Task: estimate the DFT (r2SCAN) result for ε-Bi2O3 (space group Pccn).
Answer: net magnetic moment μ 0.00 μB per atom

Task: estimate the DFT (r2SCAN) result for YbMgPb (space group Pnma).
Answer: net magnetic moment μ 0.00 μB per atom

Q: What does DFT (r2SCAN) give for MnRuSi (space group P-62m)?
A: The net magnetic moment μ is 1.35 μB per atom.

Task: estimate the DFT (r2SCAN) result for Ca2MnWO6 (space group P21/c).
Answer: net magnetic moment μ 0.00 μB per atom

Task: estimate the DFT (PBE) result for RbMnF4 (space group P4/mmm).
Answer: net magnetic moment μ 0.67 μB per atom

Task: estimate the DFT (r2SCAN) result for Li4HgAs2Se8 (space group P-4).
Answer: net magnetic moment μ 0.00 μB per atom

Task: estimate the r²SCANh result for defect chalcopyrite ZnGa2Se4.
Answer: net magnetic moment μ 0.00 μB per atom

In the lab, GdScGe (I4/mmm) shows a saturation moment per atom of 2.467 μB (magnetization at 70 kOe).
Task: estimate the DFT (r2SCAN) result for GdScGe (space group I4/mmm).
Answer: net magnetic moment μ 2.68 μB per atom

Q: What does DFT (r2SCAN) give for MoReN (space group P63mc)?
A: The net magnetic moment μ is 0.00 μB per atom.

Task: estimate the r²SCAN+rVV10 result for Tl6SCl4 (space group P4/mnc).
Answer: net magnetic moment μ 0.00 μB per atom

Q: What does r²SCAN+rVV10 give for TlPO3 (space group P-31c)?
A: The net magnetic moment μ is 0.00 μB per atom.

Q: What does DFT (PBE) give for CsWF7 (space group R3m)?
A: The net magnetic moment μ is 0.00 μB per atom.

Q: What does DFT (r2SCAN) give for HgCoSe2 (space group I-42d)?
A: The net magnetic moment μ is 0.00 μB per atom.

Task: estimate the DFT (PBE) result for V2SiO7 (space group C2).
Answer: net magnetic moment μ 0.00 μB per atom

Q: What does DFT-LDA give for LaZnGa (space group Pnma)?
A: The net magnetic moment μ is 0.00 μB per atom.

Q: What does hybrid DFT (HSE06) give for LiBO2 (space group P21)?
A: The net magnetic moment μ is 0.00 μB per atom.

Q: What does hybrid DFT (HSE06) give for N-phase NaNbO3?
A: The net magnetic moment μ is 0.00 μB per atom.

Q: What does r²SCAN+rVV10 give for Cr2CClF (space group P3m1)?
A: The net magnetic moment μ is 0.00 μB per atom.

Q: What does hybrid DFT (HSE06) give for chalcopyrite MgSiAs2?
A: The net magnetic moment μ is 0.00 μB per atom.

Q: What does DFT (r2SCAN) give for TiMnPt2 (space group Fm-3m) (remark: the magnetic order is undecided)?
A: The net magnetic moment μ is 0.00 μB per atom.

Q: What does r²SCAN+D4 give for NbCl4 (space group C2/m)?
A: The net magnetic moment μ is 0.00 μB per atom.

Q: What does DFT (r2SCAN) give for LaIrP (space group I41md)?
A: The net magnetic moment μ is 0.00 μB per atom.

Q: What does r²SCAN+rVV10 give for CuAuSeS3 (space group P21/m)?
A: The net magnetic moment μ is 0.00 μB per atom.

Task: estimate the r²SCAN+U+rVV10 result for LiMoO2 (space group Fd-3m).
Answer: net magnetic moment μ 0.75 μB per atom

Q: What does DFT (r2SCAN) give for ThCI (space group C2/m)?
A: The net magnetic moment μ is 0.00 μB per atom.

Q: What does DFT (r2SCAN) give for RbVI3 (space group P63/mmc)?
A: The net magnetic moment μ is 0.00 μB per atom.

Q: What does r²SCAN+rVV10 give for SrOs2As2 (space group I4/mmm)?
A: The net magnetic moment μ is 0.00 μB per atom.

Q: What does DFT (r2SCAN) give for Y2Co15Zn2 (space group R-3m)?
A: The net magnetic moment μ is 1.32 μB per atom.

Task: estimate the DFT (r2SCAN) result for Hf2CuZn (space group Fm-3m).
Answer: net magnetic moment μ 0.24 μB per atom

Task: estimate the DFT (r2SCAN) result for PbMgO3 (space group R-3).
Answer: net magnetic moment μ 0.00 μB per atom

Task: estimate the DFT (r2SCAN) result for NaZnF3 (space group Pnma).
Answer: net magnetic moment μ 0.00 μB per atom

Task: estimate the DFT (PBE) result for TmVO4 (space group I41/a) (remark: 4f moments left out).
Answer: net magnetic moment μ 0.00 μB per atom